{"compound": "magnesium cyanamide", "space_group": "P6_3/mmc", "system": "+4.5% shear strain between [1-100] and [0001]", "method": "GW (G0W0 from PBEsol)", "calculated smallest direct gap [eV]": 6.271}
{"compound": "MgZn2Ga2O6", "space_group": "R3m", "method": "HISS", "calculated smallest direct gap [eV]": 4.249}
{"compound": "pyrite iron disulfide", "space_group": "Pa-3", "system": "at 10 GPa", "method": "DSH", "calculated smallest direct gap [eV]": 2.632}
{"compound": "Li3NbS3Te", "space_group": "R3m", "system": "+1% biaxial strain in the (0001) plane", "method": "GLLB-SC", "calculated smallest direct gap [eV]": 3.859}
{"compound": "Mg2ZnCdTe4", "space_group": "Pm", "system": "+2.4% biaxial strain in the (001) plane", "method": "r²SCAN", "calculated smallest direct gap [eV]": 1.798}
{"compound": "magnesium oxide", "space_group": "F-43m", "method": "GW (G0W0 from LDA)", "calculated smallest direct gap [eV]": 6.058, "experiment": "MgO (Fm-3m): band gap 7.77 eV (reflectance)"}
{"compound": "BaPbF4", "space_group": "P4/mmm", "method": "r²SCAN", "calculated smallest direct gap [eV]": 5.284}
{"compound": "Rb2CdF4", "space_group": "I4/mmm", "method": "HSEsol", "calculated smallest direct gap [eV]": 6.815}